Simulation summary

compound; space group; system; functional; remark; result; experiment
CoPd; P6̄m2; keeping the CoAg lattice; DFT-PBEsol; -; "average nearest-neighbor distance 2.665 Å; ⟨d⟩ from the Pd site to its 12 NNs 2.691 Å"; -
AlHf₂LiO₆; Pmm2; -; DFT-PBEsol; -; electron effective mass m* 0.49 m_0; -
AlCu₂GaTe₄; I4̄; -1.2% [100] uniaxial strain; DFT-PBE; -; "reciprocal of the direction-averaged inverse hole effective mass 0.154 m_0; E_strained − E_unstrained 0.558 meV atom⁻¹; uniaxial stress (tension positive) -0.506 GPa"; -
S₃TeZr₂; Pmn2₁; -3% biaxial strain parallel to (010); rev-vdW-DF2; -; "E_strained − E_unstrained 21.23 meV atom⁻¹; average in-plane stress (tensile positive) -4.612 GPa"; -
AgCoO₂ (silver cobaltite); P4/mmm; P = 4 GPa; DFT-PBE; not the ground state; "cell length a 3.078 Å; c 4.688 Å; density 7.432 g cm⁻³; average nearest-neighbor distance 2.177 Å; shortest Ag–X distance (X in the first shell) 2.177 Å; maximum first-shell bond length around silver 2.344 Å"; -
Al₈NP₇; R3m; -; DFT-PBE; -; reciprocal of the direction-averaged inverse hole effective mass 0.437 m_0; -
MgLaAlO4; I4mm; -; DFT-r2SCAN; -; V/N 12.0 A^3/atom; -
HfPt₂SeTe₅; P3m1; -; PBE+D3(BJ); -; formation enthalpy -0.59 eV/atom; -
MoReS₈Sn₂; Pmm2; -0.5% [001] uniaxial strain; rev-vdW-DF2; -; calculated VBM–CBM gap 0.00 eV; -
ScVIr6B; F-43m; -; DFT-PBE; -; magnetization M 0.05 μ_B/atom; -
CsCl-type rubidium iodide; Pm3̄m; -; HSE06@PBE; -; calculated VBM–CBM gap 4.21 eV; RbI (rocksalt, Fm-3m): band gap 6.1 eV
zinc blende mercury(II) selenide; -; -2.4% biaxial strain parallel to (111); DFT-r2SCAN; without LO-TO splitting; maximum zone-center phonon frequency (no LO-TO splitting) 127 cm⁻¹; unstrained HgSe (F-43m): highest zone-centre phonon 133 cm⁻¹ (90 K, Raman scattering)